ZrTeS4, substitutional niobium impurity at the tellurium site in a sheet, 1 in 6 | LDA | electron affinity χ: 5.42 eV
trigonal CuBaO2 (10-10) surface [P3121], 6.5 Å film | r2SCAN | electron affinity χ: 2.12 eV
MgCN2 [Pnma], (010) surface, 6.5 Å film | PBEsol | electron affinity χ: 1.88 eV
La2Fe2O3S2 [I4/mmm], (100) surface, 5.9 Å film | HSE06 (remark: doubtful) | electron affinity χ: 2.55 eV
monoclinic Mo2S2SeTe [C2/m], atomically thin sheet, 2 layers | TASK | electron affinity χ: 4.07 eV
Cs2SrZn2Se4 [C2/m], (010) surface, 6.3 Å film | WC | electron affinity χ: 2.70 eV
monoclinic MoSi2O6 (001) surface [C2/c], 9.7 Å film | SCAN+rVV10 | electron affinity χ: 6.67 eV
tetragonal WCaO4 (101) surface, 14.2 Å film | HISS | electron affinity χ: 1.27 eV
monoclinic Zr2Lu2O7 (110) surface [C2/m], 5.4 Å film | PBEsol | electron affinity χ: 3.21 eV
tetragonal B2PAs (110) surface [I-42d], 8.2 Å film | TASK | electron affinity χ: 4.51 eV
Pb4S2SeTe [R-3m], (10-10) surface, 5.0 Å film | r2SCAN | electron affinity χ: 3.83 eV
RbMgSb [P4/nmm], (100) surface, 17.0 Å film | TM | electron affinity χ: 2.45 eV
tetragonal ThLa2CaN4 (100) surface [I4/mmm], 7.7 Å film | HSEsol | electron affinity χ: 1.31 eV
LiCN4H2O [P-1], sheet, 2 layers | r2SCAN+D3(BJ) | electron affinity χ: 1.40 eV
tetragonal InCu3Se4 (100) surface [I-42m], 5.6 Å film | HSE06 | electron affinity χ: 4.08 eV
AlGeTe3, neutral tellurium vacancy in a sheet, 40-atom cell | PBEsol | electron affinity χ: 4.15 eV
monoclinic HgCd3S3Se (010) surface [Cm], 10.4 Å film | HSE06 | electron affinity χ: 4.18 eV
Mo4WS4Se6, atomically thin sheet | WC (remark: doubtful) | electron affinity χ: 4.19 eV
rhombohedral Al4InN2P3 (11-20) surface [R3m], 5.5 Å film | HSE12s+SOC | electron affinity χ: 4.30 eV
NiAs-type BaO [P63/mmc], (11-20) surface, 3.7 Å film | r2SCAN+rVV10 | electron affinity χ: 0.71 eV [experiment: BaO (Fm-3m): electron affinity 0.57 eV (powder, quoted from Tsou and Hensley)]
Al2PSb [I-42d], (110) surface, 8.2 Å film | r2SCAN+D3(BJ) | electron affinity χ: 4.19 eV
trigonal Sc2S3 [P-3m1], atomically thin sheet, 2 layers | HSE06+D3 | electron affinity χ: 4.83 eV
R-Nb2O5 (010) surface, 9.6 Å film | BLYP | electron affinity χ: 3.93 eV [experiment: Nb2O5 (phase not stated): electron affinity 4.25 eV]
monoclinic TiZrHfS6 [Cm], atomically thin sheet, 2 layers | rVV10 | electron affinity χ: 5.75 eV